GaAlIn2Se6 in P1, #1, +1.5% uniaxial strain along [001] by GLLB-SC → calculated smallest direct gap 2.264 eV
HgAg2SiSeTe3 in Cm, #8 by DFT-LDA (remark: doubtful: the gap is so narrow that the bands may be crossed or inverted) → calculated smallest direct gap 0.112 eV
GeSn2S4Se2 in C2/m, #12, on the lattice of HfSn2S4Se2 by HSE06+D3 → calculated smallest direct gap 1.612 eV
tetradymite-type Bi2Se2Te, +3% biaxial strain in the (11-20) plane by HSE06+D3 → calculated smallest direct gap 1.430 eV, hole mass (harmonic mean over directions) 0.457 m_e, energy relative to the unstrained cell 8.491 meV/atom, mean in-plane stress, positive in tension 1.349 GPa [measured: unstrained Bi2Se2Te (alloy, R-3m): band gap 0.25 eV (ARPES at 10-80 K)]
Hg2Cd2MgSe5 in I-4m2, #119, +1.6% biaxial strain in the (001) plane by hybrid DFT (HSE06) → calculated smallest direct gap 0.966 eV, energy relative to the unstrained cell 1.783 meV/atom, mean in-plane stress, positive in tension 0.698 GPa
AlIn2TeSe2 in Cm, #8 by HSE06+D3 → calculated smallest direct gap 1.561 eV
TaNa2CsSe3O in Cm, #8, at 1 GPa by RS-DDH → calculated smallest direct gap 4.217 eV
ZnHg2MgS4 in R3m, #160 by SCAN0 → calculated smallest direct gap 2.440 eV
Zn5CdS6 in R3, #146, +4.5% uniaxial strain along [11-20], other dimensions held by hybrid DFT (HSE06) → calculated smallest direct gap 2.847 eV, energy relative to the unstrained cell 13.46 meV/atom, uniaxial stress, positive in tension 4.766 GPa
C12H12N2Te2 in P-1, #2, +1.2% uniaxial strain along [001] by HSE06+D3(BJ) → calculated smallest direct gap 2.142 eV
Bi2CdK2Rb2 in R-3m, #166, +2% biaxial strain in the (10-10) plane by B3PW91 → calculated smallest direct gap 1.281 eV
MoGe2 in P6222, #180 by LAK → calculated smallest direct gap 0.524 eV
C10H10Br4N2Zn in P21/c by CAM-B3LYP → calculated smallest direct gap 5.742 eV
zinc-blende AlN, at 9 GPa by evGW0@r²SCAN → calculated smallest direct gap 6.862 eV [measured: AlN (F-43m): smallest direct gap 5.93 eV (film, spectroscopic ellipsometry)]
Ga3AlAu4Zr4 in P-43m, #215 by r²SCANh → calculated smallest direct gap 1.211 eV, median energy of the optical transitions 3.171 eV
SnF4 in C2/c, #15, at 1 GPa by HSE06+D3 → calculated smallest direct gap 5.503 eV
SnS2 in Fd-3m, +2.4% shear strain between [001] and [110] by DD-r²SCANH → calculated smallest direct gap 2.428 eV [measured: unstrained SnS2 (CdI2 type, P-3m1): smallest direct gap 2.88 eV (single crystal, forbidden direct transitions, optical absorption)]
SnSrLi2Se4 in I-42m, #121 by rMS-RPBEl → calculated smallest direct gap 2.054 eV
GaIn3Sr2O8 in R-3m, #166 by evGW0@r²SCAN → calculated smallest direct gap 3.510 eV
NiCoVSi3 in R3m, #160, +1.5% uniaxial strain along [1-100] by WC (remark: doubtful: the gap is so narrow that the bands may be crossed or inverted) → calculated smallest direct gap 0.853 eV
Sn2ZrS6 in P-3m1, #164, on the lattice of ZrSn2Se6 by N12-SX → calculated smallest direct gap 2.449 eV
SiH2F2 in C2/c, #15 by HSE06+D3(BJ) → calculated smallest direct gap 8.075 eV
CdAgTlS2 in P2/c, #13 by r²SCANh → calculated smallest direct gap 2.730 eV
Al3InSb2As2 in R3m, #160, -0.75% biaxial strain in the (0001) plane by r²SCANh → calculated smallest direct gap 0.589 eV